{"compound": "TiGeO₃", "space_group": "R3̄, No. 148", "method": "rev-vdW-DF2", "volume [Å3/atom]": 14.2}
{"compound": "tin(II) iodide", "space_group": "R3̄m, No. 166", "method": "rev-vdW-DF2", "volume [Å3/atom]": 40.9}
{"compound": "Ba₃PtN", "space_group": "P2₁/c, No. 14", "method": "r²SCAN+rVV10", "volume [Å3/atom]": 29.1}
{"compound": "platinum monoboride", "space_group": "P6₃/mmc, No. 194", "method": "r²SCAN+rVV10", "volume [Å3/atom]": 10.9, "observed": "volume = 9.91 Å³/atom (diffraction)"}
{"compound": "LiLaSiSe₄", "space_group": "Ama2, No. 40", "method": "r²SCAN+rVV10", "volume [Å3/atom]": 24.9}
{"compound": "BaRhIrSb₂", "space_group": "I4̄m2, No. 119", "method": "r²SCAN+rVV10", "volume [Å3/atom]": 24.5}
{"compound": "LiCdAlF₆", "space_group": "P3̄1c, No. 163", "method": "r2SCAN", "volume [Å3/atom]": 11.3}
{"compound": "NaAgSc₂O₄", "space_group": "P6₃/mmc, No. 194", "method": "r2SCAN", "volume [Å3/atom]": 12.7}